Q: What does vdW-DF-cx give for NiMo3Te3 (C2/m)?
A: The average volume per atom is 21.3 Å³ per atom.

Q: What does r2SCAN give for Fe2IrPt2 (I4/mmm, No. 139)?
A: The average volume per atom is 14.0 Å³ per atom.

Q: What does r2SCAN+U give for NiAs2O6 (P4_2/mnm, No. 136)?
A: The average volume per atom is 9.4 Å³ per atom.

Task: estimate the r2SCAN result for K2O (P63/mmc).
Answer: average volume per atom 19.3 Å³ per atom
In experiments on K2O (Fm-3m), the volume is 22.22 Å³/atom (diffraction).

Task: estimate the r2SCAN result for Co3Ni3Cu (P2/m).
Answer: average volume per atom 10.7 Å³ per atom

Q: What does r2SCAN+U give for Cs4Mn3(AsF6)F9 (P4/nmm)?
A: The average volume per atom is 17.2 Å³ per atom.

Task: estimate the r2SCAN result for CsSr4YAs4 (Pmn21).
Answer: average volume per atom 37.1 Å³ per atom

Q: What does r2SCAN+rVV10 give for BiRuO5 (P2_1, No. 4)?
A: The average volume per atom is 13.9 Å³ per atom.

Q: What does r2SCAN+rVV10 give for Ag3InGeO5 (P2_1/m, No. 11)?
A: The average volume per atom is 13.2 Å³ per atom.

Task: estimate the r2SCAN+rVV10 result for GaNbWS5 (P6_3mc, No. 186).
Answer: average volume per atom 18.7 Å³ per atom

Task: estimate the r2SCAN result for CrFeGe (P-3m1, No. 164).
Answer: average volume per atom 12.8 Å³ per atom

Task: estimate the r2SCAN result for MoAgSi2 (P4/nmm).
Answer: average volume per atom 14.8 Å³ per atom